DFT-PBEsol gives the (110) surface of TiRhCoAl (space group P4mm) (8.5 Å film) a vacuum work function of 4.5 eV.
r2SCAN+D3(BJ) gives a neutral S vacancy (next to 2 Mo and 1 Ti) in TiMo2TaS8 (space group Pmm2) (24-atom cell) an average outward displacement of the defect's nearest neighbors of 0.161 angstrom and a maximum displacement of a host atom from its unrelaxed position of 0.487 angstrom.
HSE06@PBE gives the yttrium aluminum oxide YAlO3 (space group R-3c, rhombohedral) a computed energy band gap of 7.0 eV.
rev-vdW-DF2 predicts that an atomically thin sheet of tin platinum selenide Sn3PtSe8 (space group C2/m, monoclinic) (1 layer) has a conduction band minimum below the vacuum level of 5.1 eV.
DFT-PBEsol gives the lead cadmium telluride Pb3CdTe4 (space group R-3m, rhombohedral) an E_form of -0.3 eV per atom.
r2SCANh predicts that a neutral S vacancy (V_S) (site 3 of 3) in sodium copper sulfide Na2Cu4S3 (space group C2/m, monoclinic) (36-atom cell) has a computed largest eigenvalue gap in the neighborhood of the Fermi level of 1.157 eV and a computed HOMO-LUMO energy gap ΔE_HL of 1.157 eV.
DFT-r2SCAN gives a P-for-S substitution (P_S) in a sheet of indium sulfide InS (12.5% P) a computed largest eigenvalue gap in the neighborhood of the Fermi level of 1.111 eV and a computed HOMO-LUMO energy gap ΔE_HL of 0.429 eV.
PBE0@PBE predicts that an atomically thin sheet of indium gallium sulfide InGaS2 (space group P-3m1, trigonal) (4 layers) has a conduction band minimum below the vacuum level of 3.9 eV.
MACE-MPA-0 (machine-learned potential) predicts that the silver iron nickel oxide Ag2FeNi3O8 (space group R-3m, rhombohedral) has a bulk modulus of 135 GPa.
HSE06@PBE gives a thin film exposing the (0001) face of lithium niobium oxide LiNbO3 (about 9 Å thick, with K for the outermost Li) a computed energy band gap of 4.1 eV.
DFT-PBE gives the (100) surface of lanthanum rhodium germanide LaRhGe3 (space group I4mm, tetragonal) (4.5 Å film) an average nearest-neighbor distance ⟨d_NN⟩ of 2.634 angstrom, a geometric slab thickness excluding atomic radii of 2.652 angstrom and a shortest interatomic distance of 2.475 angstrom.
rev-vdW-DF2 gives a Zr-for-Hf substitution (Zr_Hf) (next to 4 N and 2 O) in Hf5N5O2 (space group C2/m, monoclinic) (1 in 15) (remark: doubtful: it includes the strain energy of another functional's geometry) a substitution energy E_sub of 0.3 eV.
DFT-PBEsol gives the (11-20) surface of indium gallium aluminum antimonide In2GaAlSb4 (space group P3m1, trigonal) (6.7 Å film) a surface energy of 0.4 J/m2.
SevenNet-0 (machine-learned potential) gives Bi3Y2LuO9 (space group P31m) an E_form of -2.4 eV per atom.
DFT-PBE gives calcite LuBO3 a volume per atom of 11 Å³/atom. When LuBO3 (R-3c) is measured, the volume is 11.31 Å³/atom (diffraction).
vdW-DF-cx predicts that GeSi2 (space group C2/m, monoclinic) (remark: doubtful: it includes the strain energy of another functional's geometry) has an E_form of 0.0 eV per atom.
DFT-PBE predicts that the (100) surface of thallium gallium selenide TlGaSe2 (space group I4/mcm, tetragonal) (7.8 Å film) has a conduction band minimum below the vacuum level of 4.8 eV.
PBE+D3(BJ) predicts that an atomically thin sheet of 3R-WS2 (5 layers) (remark: doubtful) has a conduction band minimum below the vacuum level of 4.2 eV.
PET-OMat-S (machine-learned potential) gives RuIr (space group P-6m2) a volume per atom of 14 Å³/atom.
DFT-r2SCAN predicts that intermetallic Fe3Ni2 (space group R-3m, rhombohedral) has a net spin moment of 2.0 μB per atom. As measured, Fe0.6Ni0.4 (alloy, Fm-3m) has a saturation moment per atom of 1.8 μB (experimental value quoted from Swartzendruber et al.).
SevenNet-l3i5 (machine-learned potential) gives the (11-20) surface of CrMoCN (space group P3m1, trigonal) (7.0 Å film) a surface energy of 2.2 J/m2.
DFT-PBE gives rocksalt TaC (space group Fm-3m, cubic) a DOS within ~0.4 eV of E_F of 0.308 states/eV per atom.
SevenNet-l3i5+D3(BJ) (machine-learned potential) gives a neutral Ba vacancy (V_Ba) in barium platinum sulfide BaPt2S3 (space group P4_12_12, tetragonal) (24-atom cell, from the pure elements) an energy of formation of 5.7 eV.
RPBE predicts that the sodium lithium manganese chloride NaLi5MnCl8 (space group Immm, orthorhombic) has a largest on-site spin moment of 4.357 μ_B.